Calculated properties

With HSE06 hybrid DFT, we obtain for KCaVO4 (space group Pna21) a volume of 19.3 Å³/atom.
With DFT (PBEsol), we obtain for rhombohedral HfTaC₂ (space group R3̄m) a volume of 11.5 Å³/atom.
Calculations on tetragonal FePtAl₂ (space group P4/mmm) with r2SCAN meta-GGA yield a net moment of 0.51 μB/atom.
With a learned potential, on a structure that the potential relaxed and DFT didn't, we obtain for monoclinic NaBi₃S₅ (space group C2/m) a volume by a learned potential, on a structure that it relaxed and DFT didn't of 25.88 Å³ per atom, a formation energy by a learned potential, on a structure that it relaxed and DFT didn't of -0.453 eV per atom and an energy above rivals by a learned potential, on a structure that it relaxed and DFT didn't of 63 meV per atom.
With r2SCAN meta-GGA, we obtain for orthorhombic NaMg₅CdInO₈ (space group Immm) a calculated band gap of 3.40 eV.
Calculations on orthorhombic Ca₆FeN₅ (space group Pnma) with r2SCAN meta-GGA yield a bulk modulus of 83 GPa.
With r2SCAN+rVV10, we obtain for trigonal BaY₅P₄ (space group P3̄m1) an energy of formation of -1.47 eV/atom.
Calculations on tetragonal IrZnTl₂ (space group P4₂/mnm) with r2SCAN meta-GGA yield an energy of formation of 0.05 eV/atom.
Calculations on hexagonal NiFe₂AlTe₂ (space group P6₃/mmc) with r2SCAN meta-GGA yield a largest atomic moment of 2.88 μB, a magnetisation of 0.00 T, a size of the spin polarisation at Fermi level of 0.00 % and a lead of parallel spins over the best other order of -36 meV per magnetic atom.
Calculations on rhombohedral Ge₅Te₄I (space group R3̄m) with r2SCAN+rVV10 yield a volume of 27.0 Å³/atom.
Calculations on tetragonal Mg₃Sb₂ (space group I4₁/acd) with r2SCAN meta-GGA yield a shear modulus of 19 GPa and a Young's modulus of 50 GPa. Experiment gives Mg3Sb2 (P-3m1) a shear modulus of 15.7 GPa (resonant ultrasound spectroscopy) and a Young's modulus of 41 GPa (approximate value).
With r2SCAN meta-GGA, we obtain for the rhombohedral Y₂Mn₃Fe (0001) surface (space group R3̄m) a surface energy of 1.47 J/m2.
With r2SCAN meta-GGA, we obtain for orthorhombic Zn₂TaN₃ (space group Imm2) (temperature: 300) a lattice thermal conductivity in its best direction at 300 K by the Boltzmann equation in r2SCAN of 49.27 W/(m K), a mean lattice thermal conductivity with one isotope of each element at 300 K by the Boltzmann equation in r2SCAN of 41.59 W/(m K), a share of the heat-carrying phonons' scattering that is by four-phonon collisions at 300 K by the Boltzmann equation in r2SCAN of 7.5 %, a free path beyond which half of the heat is carried at 300 K by the Boltzmann equation in r2SCAN of 131.3 nm, a lattice thermal conductivity along a at 300 K by the Boltzmann equation in r2SCAN of 49.27 W/(m K) and a lattice thermal conductivity along b at 300 K by the Boltzmann equation in r2SCAN of 31.15 W/(m K).
With r2SCAN meta-GGA, we obtain for the hexagonal ZnPCl (101̄0) surface (space group P6₃/mmc) a surface energy of 0.13 J/m2.
Calculations on triclinic K₅CuO₄ (space group P1̄) with r2SCAN+U yield a bulk modulus of 26 GPa.
With linear response in PBEsol, we obtain for tetragonal Li₂Pd₂H₃ (space group P4/mmm) an electron-phonon coupling λ of 0.44.